Q: What does RPBE give for a Si_{Al} center in MoCrAl [I4mm] (20% Si-doped)?
A: The density of states within about 0.4 eV of the Fermi level is 0.788 states/eV per atom.

Task: estimate the DFT (PBEsol) result for a neutral V_{As} center (site 5 of 5) in InAl₅PAs₅ [Cm] (36-atom supercell) (remark: doubtful: the moment doesn't fit the electron count, so bands are partly filled on this k-mesh).
Answer: net spin moment of the cell 0.822 μB and largest spin moment on one atom 0.056 μB

Q: What does HSE03 give for HfNI [R-3m]?
A: The calculated band gap is 1.56 eV.

Task: estimate the DFT (PBEsol) result for Ti₂CS MAX phase.
Answer: lattice constant a 3.165 Å, lattice constant c 11.14 Å, density 4.802 g/cm³, mean distance to the nearest neighbour 2.224 Å and shortest distance between two atoms 2.139 Å
In experiments on Ti2CS (P63/mmc), a = 3.21, c = 11.22 Å (MAX phase) and the density is 4.62 g/cm³ (211 MAX phase).

Q: What does DFT (PBEsol) give for the (100) face of PtPd [C2/m] (4.6 Å slab)?
A: The density of states within about 0.2 eV of the Fermi level is 2.220 states/eV per atom.

Q: What does DFT (PBEsol) give for the (010) face of Ta₂O₅ [Cmmm] (19.5 Å slab)?
A: The calculated band gap is 0.88 eV.
When bulk Ta2O5 (phase not stated) is measured, the band gap is 4.2 eV (300 K).

Q: What does PET-MAD-S 1.6 (machine-learned potential) give for the (111) face of auricupride (AuCu₃) (8.6 Å slab)?
A: The surface energy is 1.34 J/m2.

Task: estimate the r2SCAN meta-GGA result for the (111) face of antifluorite Mg₂Pb (8.0 Å slab).
Answer: electron affinity 3.09 eV

Q: What does DFT (PBE) give for a neutral O vacancy (site 2 of 6) in Hf3Zr3N4O6 [Cm] (32-atom cell, from the pure elements)?
A: The formation energy is 6.42 eV.

Task: estimate the r2SCAN meta-GGA result for the (100) face of RuGeS [Pmn2₁] (5.9 Å slab).
Answer: calculated band gap 0.21 eV

Q: What does revPBE+D3(BJ) give for the (100) surface of rutile SnO2 [P42/mnm] (9.7 Å film)?
A: The calculated smallest direct gap is 1.462 eV.
Measurements on SnO2 (P42/mnm) find a band gap of 3.5 eV (n-type electrode).

Task: estimate the DFT (PBEsol) result for the (111) face of Mg₃Sc [Pm-3m] (7.8 Å slab).
Answer: density of states within about 0.2 eV of the Fermi level 1.000 states/eV per atom

Task: estimate the PW91 result for the (0001) face of Nb₃Te₄ [P6₃/m] (9.0 Å slab).
Answer: density of states within about 0.2 eV of the Fermi level 0.945 states/eV per atom

Task: estimate the PBE+D3 result for the (11-20) face of ordered In₀.₅Al₀.₅N [P3m1] (8.3 Å slab) (remark: doubtful: it includes the strain energy of another functional's geometry).
Answer: surface energy 1.55 J/m2

Q: What does r2SCAN meta-GGA give for the (010) face of W₃SiGe₅ [Fmm2] (7.1 Å slab) (remark: doubtful: it includes the strain energy of another functional's geometry)?
A: The surface energy is 1.76 J/m2.

Task: estimate the r²SCAN+D3(BJ) result for Sb₂OS₂ [C2/m].
Answer: volume 21.8 Å³/atom
Experiment gives Sb2OS2 (P-1) a volume of 22.01 Å³/atom (diffraction).

Q: What does PET-OMat-S+D3(BJ) (machine-learned potential) give for Se substituting for N (site 2 of 8) in Ge5SiN8 [Pm] (1 in 16)?
A: The substitution energy is 3.19 eV.

Q: What does SevenNet-0 (machine-learned potential) give for MgCdZn4O6 [R3]?
A: The formation energy is -1.59 eV/atom.

Task: estimate the r2SCAN meta-GGA result for rock-salt AlAs [Fm-3m].
Answer: formation energy -0.27 eV/atom
In experiments on AlAs (F-43m), the formation enthalpy is -120 kJ/mol (298 K, thermochemical tables).

Task: estimate the DFT (PBE) result for YNi5 [P6/mmm].
Answer: density of states within about 0.4 eV of the Fermi level 1.119 states/eV per atom, spin polarisation near the Fermi level -31.55 % and largest spin moment on one atom 0.381 μB

Task: estimate the DFT (PBE) result for a neutral S_{Pt} center in a sheet of HfZrPtS₆ (36-atom supercell).
Answer: height between the outermost atoms 3.001 Å, mean outward shift of the defect site's first shell of neighbours 0.072 Å and largest shift of a host atom 0.226 Å

Task: estimate the PET-OMat-S (machine-learned potential) result for Ru₂Al₃ [I4/mmm].
Answer: volume 13.8 Å³/atom

Q: What does DFT-LDA give for the (010) face of ordered W₀.₅Mo₀.₅ [Imma] (6.7 Å slab) (remark: doubtful: it includes the strain energy of another functional's geometry)?
A: The surface energy is 3.68 J/m2.

Q: What does DFT (PBEsol) give for stannite Cu₂ZnSnS₄?
A: The lattice constant a is 5.375 Å and the lattice constant c is 10.77 Å.
When it is measured, a = 5.434, c = 10.856 Å (single crystal, single-crystal diffraction).